Computed values

r²SCAN run on W2ScNaO8 (P-3m1) finished: V/N = 16 Å3/atom
HSE06 run on CoRu7 (Fm-3m), +0.8% isotropic strain within the (001) plane finished: V/N = 13 Å3/atom
MS1 run on CeLi2Zn3 (P6/mmm) finished: net spin moment = 0.2 μB per atom
GGA-PBEsol run on Fe3Au8 (C2/m), spins ferromagnetic finished: V/N = 16 Å3/atom
PET-OMat-S (machine-learned potential) run on LaZn3Al (I4mm), +1.6% uniaxial strain along [110] finished: strain energy per atom = 1.193 meV per atom, uniaxial tensile stress (negative in compression) = 1.168 GPa
GGA-PBEsol run on FePd2Se2 (Ibam), -1.6% uniaxial strain along [010] finished: near-Fermi-level density of states (DOS, window half-width ≈ 0.2 eV) = 0.513 states/eV per atom, largest on-site spin moment = 0.000 μB, strain energy per atom = 1.894 meV per atom, uniaxial tensile stress (negative in compression) = -2.730 GPa
evGW@r²SCAN run on C6H4F8N2O6 (P-1) finished: computed smallest valence-to-conduction band gap at the same k-point = 10.47 eV
r²SCAN run on Sn7Ni2La3 (Cmmm), -1.6% uniaxial strain parallel to [010] finished: unit-cell parameter a = 4.639 angstrom, length of lattice vector b = 27.33 angstrom, unit cell dimension c = 4.654 angstrom, ρ_calc = 7.681 g/cm3, nearest-neighbor distance averaged over all atoms = 2.791 angstrom, shortest La–neighbor distance in the first coordination shell = 3.286 angstrom
DD-r²SCANH run on W2Ca6N6O (R-3), under 9 GPa finished: photon energy at which the absorption coefficient reaches 10 μm⁻¹ = 2.740 eV, optical reflectivity at a wavelength of 589 nm = 20.74 %, index of refraction n for 589 nm light = 2.672, optical extinction coefficient at a wavelength of 589 nm = 0.000, index of refraction n for 193 nm light = 2.447, optical extinction coefficient at a wavelength of 193 nm = 1.224
PBE+U run on Ga2Co2Tl2O9 (Pbam) finished: largest on-site spin moment = 0.040 μB
r²SCAN run on In3AlSbP2As (Ima2), -1% biaxial strain in the (001) plane finished: V/N = 27 Å3/atom
PET-OMat-S (machine-learned potential) run on NaAc2RuSe6 (Fm-3m) (remark: not the ground state) finished: lowest ω_opt(Γ) (< 0 if imaginary) = -87.84 cm^-1
HISS run on PbGe3Se2Te2 (Fmm2) finished: V/N = 28 Å3/atom
HSE06 run on AgNi (Pmma), collinear AFM, moments changing sign from one (100) plane to the next finished: computed Eg = 0.0 eV
r²SCAN run on Sn2Cu (Fm-3m), in the IrSn2 lattice finished: nearest-neighbor distance averaged over all atoms = 2.756 angstrom, average distance from the Cu site to its 8 nearest neighbors = 2.756 angstrom
GAM run on RuW4Nb2Ta (R-3m) finished: near-Fermi-level density of states (DOS, window half-width ≈ 0.2 eV) = 0.588 states/eV per atom
SG4 run on MgPb3Sn2S6 (P3m1), -1.5% biaxial strain in the (0001) plane, other dimensions held finished: strain energy per atom = 4.528 meV per atom, mean in-plane normal stress in the tension-positive convention = -2.047 GPa
r²SCAN+D3(BJ) run on Cu4CdHgI8 (Amm2) finished: hole conductivity effective mass (directional harmonic mean) = 0.643 m_0
vdW-DF3-opt1 run on Sc2Ti3N4 (P-3m1) (remark: doubtful) finished: near-Fermi-level density of states (DOS, window half-width ≈ 0.2 eV) = 0.430 states/eV per atom
LDA run on InCl3, 2D form, in the InBr3 lattice finished: VBM depth below vacuum = 8.4 eV
HSE06 run on Rh2SrSiGe (P4/nmm) finished: G_Hill = 43.78 GPa, E_Hill = 117.7 GPa, relative total energy (Cm phase taken as zero) = 97.51 meV per atom, isotropic Poisson ratio (VRH) = 0.344, longitudinal wave velocity of the polycrystalline aggregate = 5.020 km s⁻¹, transverse sound velocity vt of the polycrystalline aggregate = 2.445 km s⁻¹
GGA-PBEsol run on VNbLi2S4 (P-6m2) finished: ρ_calc = 4.045 g/cm3, nearest-neighbor distance averaged over all atoms = 2.440 angstrom, unit-cell parameter a = 3.268 angstrom, unit cell dimension c = 12.69 angstrom, average distance from the S site to its 6 nearest neighbors = 2.466 angstrom
TM run on WNbSe5 (P21/m), (100) plane strained biaxially by +2.4%, remaining dimensions unchanged finished: near-Fermi-level density of states (DOS, window half-width ≈ 0.4 eV) = 0.203 states/eV per atom
r²SCAN+SOC run on Zr3O (R-3c), +0.75% uniaxial strain along [11-20] finished: V/N = 18 Å3/atom [observed: unstrained Zr3O (R-3c): volume 17.83 Å³/atom (diffraction)]
GGA-PBEsol run on MoMn2 (C2/m) finished: V/N = 12 Å3/atom
r²SCAN run on Ir3CeB (Pm-3m), (001) plane strained biaxially by -2.4%, remaining dimensions unchanged finished: net spin moment = 0.0 μB per atom
MACE-MPA-0 (machine-learned potential) run on L10 RhV finished: G_Hill = 89.54 GPa, E_Hill = 236.0 GPa, elastic stiffness coefficient c11 = 381.5 GPa, elastic stiffness coefficient c12 = 82.18 GPa, elastic stiffness coefficient c13 = 166.9 GPa, elastic stiffness coefficient c33 = 355.1 GPa
GGA-PBEsol run on ScIn2N3 (P3m1) finished: V/N = 15 Å3/atom
GGA-PBEsol run on NaFeAlH6 (P312), +1.5% biaxial strain in the (0001) plane, other dimensions held finished: computed smallest valence-to-conduction band gap at the same k-point = 1.234 eV
AM05+SOC run on LuPo (Fm-3m) finished: near-Fermi-level density of states (DOS, window half-width ≈ 0.2 eV) = 0.725 states/eV per atom, average Fermi velocity = 6.457 10⁵ m/s
LDA+U run on MnC18N5H16O4 (P-1), +4.5% uniaxial strain along [001], other dimensions held finished: largest on-site spin moment = 3.720 μB
r²SCAN run on Pb2TlKBr6 (R3) finished: hole conductivity effective mass (directional harmonic mean) = 0.432 m_0, 50th-percentile optical transition energy = 5.851 eV